Calculated properties

PBEsol predicts that Ti5C4N (Immm) (+1.5% biaxial strain in the (010) plane) has a density of states within about 0.2 eV of the Fermi level of 0.209 states/eV per atom, an energy relative to the unstrained cell of 8.319 meV/atom and a mean in-plane stress, positive in tension of 8.939 GPa.
vdW-DF2 predicts that S (Cmcm) (remark: doubtful) has a hole mass (harmonic mean over directions) of 1.058 m_e.
LDA gives MoW3S7Te (P3m1) (remark: doubtful: it includes the strain energy of another functional's geometry) a formation energy of -0.92 eV per atom.
rSCAN predicts that Ga4NAs3 (Cm) (at 2.5 GPa) has a calculated band gap of 0.00 eV.
PBEsol predicts that Co3GeSi (Cmcm) (-0.8% biaxial strain in the (001) plane) has a density of states within about 0.2 eV of the Fermi level of 0.556 states/eV per atom, a spin polarisation near the Fermi level of -5.17 %, a largest spin moment on one atom of 0.604 μB, an energy relative to the unstrained cell of 1.591 meV/atom and a mean in-plane stress, positive in tension of -2.652 GPa.
MACE-MPA-0 (machine-learned potential) gives InNiZrLi (P4_222) a transverse speed of sound in a polycrystal of 2.367 km/s and an elastic Debye temperature of 306.5 K.
vdW-DF3-opt1 gives Ga5Al3TeSe7 (P3m1) (remark: doubtful: it includes the strain energy of another functional's geometry) a formation energy of -0.58 eV per atom.
HSE06@PBE predicts that cubic SnK2Cl6 (Fm-3m) (+2% biaxial strain in the (001) plane, other dimensions held) has a calculated smallest direct gap of 3.824 eV.
PBEsol+SOC gives SnCr2CdO6 (R3) a net magnetic moment of 0.60 μB per atom.
PBEsol gives IrPTe (P21/c) a volume of 19.0 Å³ per atom.
rVV10 predicts that C6H2B2Br2Se4 (P-1) (on the lattice of C6H2B2Cl2Se4) (remark: doubtful) has a hole mass (harmonic mean over directions) of 2.646 m_e.
HSE06 predicts that Al3ZnCo4 (P4/mmm) has an elastic constant C33 of 334.8 GPa, an elastic constant C44 of 155.2 GPa, a Poisson's ratio (Hill average) of 0.212, a longitudinal speed of sound in a polycrystal of 7.311 km/s, a transverse speed of sound in a polycrystal of 4.422 km/s and an elastic Debye temperature of 650.4 K.
HSE06 gives RhAgTl2Cl6 (Fm-3m) a formation energy of -0.88 eV per atom.
MACE-MPA-0 (machine-learned potential) gives Co2Nb (P6_3/mmc) a volume of 12.8 Å³ per atom. Experiment gives Co2Nb (Fd-3m) a volume of 12.95 Å³/atom (diffraction).
HSE06 gives CaLa2HfO6 (R-3) a calculated band gap of 6.04 eV.
RPA@r2SCAN predicts that PtNiAl2 (P4/mmm) has an energy relative to the Fm-3m structure of 31.00 meV/atom.
PBEsol gives Co2B (I4/mcm) (-1% uniaxial strain along [110]) a net magnetic moment of 0.60 μB per atom. Experimentally, unstrained Co2B (Al2Cu type, I4/mcm) has a saturation moment per atom of 0.507 μB (bulk magnetic measurements).
r2SCAN predicts that Hf3ScC2Te2 (P-3m1) (P-3m1 order with 0% unlike pairs) has a volume of 17.7 Å³ per atom.
HSE06 predicts that Mo6BaKSe6 (P-6) has a formation energy of -0.89 eV per atom.
LDA gives Bi6O8S (R-3) (at 10 GPa) a calculated smallest direct gap of 1.761 eV.
r2SCAN predicts that GaAl2Sb3 (P3m1) (P3m1 order with 33% unlike pairs) has a calculated band gap of 0.66 eV.
TM predicts that YLuO4 (Cm) (remark: doubtful) has a mean electron effective mass of 1.02 electron masses.
LDA gives SiGe2P4 (P21/m) (remark: doubtful: it includes the strain energy of another functional's geometry) a formation energy of 0.25 eV per atom.
PET-MAD-S 1.6 (machine-learned potential) predicts that TiMoCSi (R3m) has a lowest optical phonon at the zone centre (negative if imaginary) of 186.2 cm⁻¹.